DFT results

- ThMnAl intermetallic [Imma]: r2SCAN meta-GGA bulk modulus 73 GPa
- zinc-blende FeN [F-43m]: DFT (PBEsol) bulk modulus 299 GPa; vs observed: FeN (P63/mmc): bulk modulus = 185 GPa (single crystal, single-crystal synchrotron XRD in a diamond anvil cell)